{"formula": "CaC2-type BaO2", "case": "uniaxially strained by -0.75% along [110]", "xc": "HSE06", "atomic volume [A^3/atom]": 16.5, "experimental value": "unstrained BaO2 (I4/mmm): volume 16.33 Å³/atom (diffraction)"}
{"formula": "K2PbHfTe4", "sg": "P2/m", "xc": "HSE06", "remark": "doubtful", "conduction-band effective mass [m_0]": 0.44}
{"formula": "Cd5SSeTe3", "sg": "#160", "case": "uniaxially strained by +0.8% along [0001]", "xc": "HSE06", "computed band-gap energy [eV]": 0.95}
{"formula": "HfNH", "sg": "#216", "xc": "PBEsol", "atomic volume [A^3/atom]": 9.9}
{"formula": "MgGa2SnO6", "sg": "#146", "xc": "AM05", "hole effective mass (harmonic mean over directions) [m_0]": 1.655}
{"formula": "InSbS3", "sg": "Pmn21", "xc": "r2SCAN+D3(BJ)", "atomic volume [A^3/atom]": 24.5}
{"formula": "HfGe3O8", "sg": "Cmmm", "xc": "PET-OMAD-S (machine-learned potential)", "remark": "without LO-TO splitting", "highest-frequency Γ mode without LO–TO splitting [cm^-1]": 819}
{"formula": "rhombohedral La2MnNiO6", "sg": "R-3", "xc": "HSE06", "computed band-gap energy [eV]": 2.94, "experimental value": "La2MnNiO6 (P21/c): band gap 1.4 eV"}